* In2Ga3SbAs4 (R3m): PBEsol bulk modulus 57 GPa
* InGaPSb (P3m1), -1% (0001) biaxial strain: PBEsol volume 27 Å³/atom
* intermetallic RuAu3 (P-6m2): HSE06 calculated band gap 0.0 eV
* Rb3K3OSe2 (Fmm2): r²SCAN+D3(BJ)-ATM hole mass (harmonic mean over directions) 0.818 m_e
* zinc-blende InN, under uniaxial strain of +2.4% in the [111] direction, other dimensions fixed: MS0 energy relative to the unstrained cell 5.421 meV/atom, uniaxial stress, positive in tension 5.420 GPa
* LN-type ZnTiO3, uniaxial strain ε = -1.6% along [1-100]: PBEsol static permittivity 36; vs experiment: unstrained ZnTiO3 (R-3): static permittivity = 21 (ceramic, microwave frequency)
* Pb2Ge2SeTe3 (R-3m): r2SCAN energy of formation -0.2 eV/atom
* strontium niobium oxide Sr2NbO4 (I4/mmm), same cell size and shape as Ba2NbO4: HSE06 density of states within about 0.2 eV of the Fermi level 0.343 states/eV per atom
* calcium magnesium niobium boride CaMgNb2B8 (Immm): BEEF-vdW energy of formation -0.5 eV/atom
* NiAlSn (F-43m): r2SCAN density 6.631 g/cm³, mean distance to the nearest neighbour 2.552 Å, lattice constant a 5.894 Å, mean distance from the Ni site to its 8 nearest neighbours 2.552 Å
* BaPbSe2 (P4/mmm): TASK hole mass (harmonic mean over directions) 0.247 m_e
* nickel aluminum phosphide NiAlP (F-43m): r²SCAN-L energy of formation -0.5 eV/atom
* Li2Ca2Br3Cl3 (P1): DD-PBE0 calculated band gap 7.6 eV
* intermetallic LaIrAl3 (I4mm): r2SCAN volume 20 Å³/atom
* cadmium zinc oxide CdZn3O4 (P-4m2), uniaxial strain ε = -0.5% along [001]: PBEsol lowest optical phonon at the zone centre (negative if imaginary) 63.53 cm⁻¹
* Lu2TeS (R3m): PBEsol (remark: without LO-TO splitting) top optical phonon 314 cm-1
* yttrium hafnium indium nitride Y2HfInN (P4/mmm): r2SCAN energy of formation -1.0 eV/atom
* LaSO (Cmce): r²SCAN+rVV10 calculated smallest direct gap 2.345 eV
* w-BN (P6_3mc), uniaxial strain ε = -4.5% along [11-20]: QSGW calculated smallest direct gap 10.49 eV; vs experiment: BN (hexagonal (h-BN), P63/mmc): smallest direct gap = 6.4 eV (film, 300 K, photocurrent spectroscopy)
* cesium tin hydride CsSnH (P2_1/m): TASK mean electron mass 0.25 m_e
* Ga4TeS3Se2 (Cm): PET-OMat-S (machine-learned potential) elastic Debye temperature 218.4 K
* Cd3ZnS3Te (Pm), +0.5% biaxial strain in the (010) plane: PBEsol+SOC calculated smallest direct gap 0.491 eV
* magnesium cadmium sulfide MgCd2S3 (P3m1), +2.4% (0001) biaxial strain: PET-OMAD-S (machine-learned potential) volume 25 Å³/atom
* intermetallic VW (R-3m), 4/4 superlattice: r2SCAN volume 15 Å³/atom